First-principles data

tetragonal NbHfN [No. 129], at the lattice parameters of TaNbN | DFT-PBE | near-Fermi-level density of states (DOS, window half-width ≈ 0.2 eV): 0.681 states/eV per atom
rock-salt ScSe [Fm-3m], +1.5% uniaxial strain along [110], other dimensions held | DFT-PBE | near-Fermi-level density of states (DOS, window half-width ≈ 0.2 eV): 0.656 states/eV per atom | avg. Fermi velocity vF: 6.116 10⁵ m/s | isotropically averaged Drude plasma energy: 5.731 eV | directionally averaged resistivity–mean free path product: 9.830 10⁻¹⁶ Ω m² | E(ε) − E(0): 1.788 meV per atom | uniaxial stress (+ tensile, − compressive): 1.916 GPa
hexagonal niobium arsenide [No. 187] | DFT-PBEsol | near-Fermi-level density of states (DOS, window half-width ≈ 0.2 eV): 0.200 states/eV per atom | avg. Fermi velocity vF: 3.334 10⁵ m/s | G_Hill: 107.1 GPa | VRH-averaged elastic modulus E: 266.8 GPa | elastic constant C11: 244.1 GPa | elastic constant C12: 100.2 GPa
tetragonal Ti3NbN4 [No. 123] | DFT-PBEsol | near-Fermi-level density of states (DOS, window half-width ≈ 0.2 eV): 0.406 states/eV per atom | G_Hill: 185.2 GPa | VRH-averaged elastic modulus E: 463.1 GPa | elastic constant C11: 536.8 GPa | elastic constant C12: 265.9 GPa | elastic constant C13: 123.0 GPa
cubic RhMoNbTi [No. 216] | DFT (LDA) | near-Fermi-level density of states (DOS, window half-width ≈ 0.2 eV): 0.521 states/eV per atom | avg. Fermi velocity vF: 3.373 10⁵ m/s
hexagonal niobium carbide [No. 187], at the lattice parameters of NbN | DFT (LDA) | near-Fermi-level density of states (DOS, window half-width ≈ 0.2 eV): 0.704 states/eV per atom | avg. Fermi velocity vF: 4.186 10⁵ m/s | G_Hill: 133.2 GPa | VRH-averaged elastic modulus E: 357.4 GPa | elastic constant C11: 605.9 GPa | elastic constant C12: 270.5 GPa; vs experiment: unstrained NbC (Fm-3m): Young's modulus = 488 GPa (room-temperature experiment of Brown et al. 1966); unstrained NbC (cubic, Fm-3m): shear modulus = 200 GPa (293 K)
hcp hafnium [No. 194] | DFT-r2SCAN | near-Fermi-level density of states (DOS, window half-width ≈ 0.2 eV): 0.664 states/eV per atom | avg. Fermi velocity vF: 4.612 10⁵ m/s | isotropically averaged Drude plasma energy: 4.289 eV | Drude ħω_p (ab-plane component): 4.218 eV | intraband plasma frequency ωp (E ∥ c): 4.426 eV | directionally averaged resistivity–mean free path product: 14.11 10⁻¹⁶ Ω m²
rutile-type rhodium dioxide, (110)-plane biaxial strain: -4.5% | DFT-PBE | near-Fermi-level density of states (DOS, window half-width ≈ 0.2 eV): 0.587 states/eV per atom | E(ε) − E(0): 91.33 meV per atom | mean in-plane stress σ∥ (positive = tensile): -33.34 GPa